crystal & space group & system & experiment & functional & result \\
\hline
MgZn3O4 & P3m1 & +3% biaxial strain in the (0001) plane, other dimensions held & - & PBE & mean distance to the closest neighbouring atom 2.040 angstrom; minimum first-shell distance around O 2.033 angstrom; longest center-to-vertex distance in the O coordination polyhedron 2.053 angstrom \\
fcc Pm & - & - & Pm (P63/mmc): bulk modulus 38 GPa (298 K) & r2SCAN & compression modulus 35 GPa \\
Li$_{4}$SrSe$_{2}$I$_{2}$ & P4/mmm & - & - & HSE06@PBE & calculated band-gap energy 3.09 eV \\
BC$_{2}$N & Pmm2 & - & - & PBE+D3 & lowest Γ-point phonon frequency excluding acoustic modes (imaginary reported as negative) 703.5 cm-1; direction-averaged optical dielectric constant 5.728 \\
alpha-cobalt sulphate & - & at 3 GPa & CoSO4 (Cmcm): a = 5.198 Å (298 K, powder X-ray diffraction, on the paper's own axes); CoSO4 (α, Cmcm) at ambient pressure: density 3.86 g/cm³ (298 K, crystallographic) & PBE & a 5.223 angstrom; cell length b 7.865 angstrom; cell parameter along the c axis 6.513 angstrom; ρ 3.848 g/cm3; mean distance to the closest neighbouring atom 1.576 angstrom; minimum first-shell distance around O 1.477 angstrom \\
Hf$_{2}$WMoN$_{4}$ & C2/m & at 3 GPa & - & AM05 & mean density of states in a window of roughly ±0.2 eV centred on E$_{F}$ 0.245 states/eV per atom \\
Nb$_{3}$W$_{3}$Co$_{6}$Ag & Cm & +6.75% shear strain between [010] and [001] & - & PBEsol & mean density of states in a window of roughly ±0.4 eV centred on E$_{F}$ 1.106 states/eV per atom; strain energy E$_{s}$ 18.51 meV per atom; σ$_{shear}$ 6.529 GPa \\
InBN$_{2}$ & Pmn2$_{1}$ & - & - & PBE0@PBE & calculated minimum vertical band gap 2.881 eV \\